| formula | space group | system | experimental value | functional | result |
|---|---|---|---|---|---|
| Ge2SSe | P2_1/m | - | Ge2SSe (alloy, Pnma): band gap = 1.38 eV (polarised absorption and photoreflectance) | PBE0@PBE | computed bandgap 2.08 eV |
| K4Na4AsPCl2 | Pm | Se substituting for Cl (site 2 of 2), 1 in 4 | - | DFT-r2SCAN | unit-cell edge length a 8.146 Å; b-axis lattice constant 4.713 Å; length of lattice vector c 9.020 Å; average nearest-neighbor distance at the 9-coordinate dopant site 3.245 Å; ΔV/V (per-atom volumes) -0.625 % |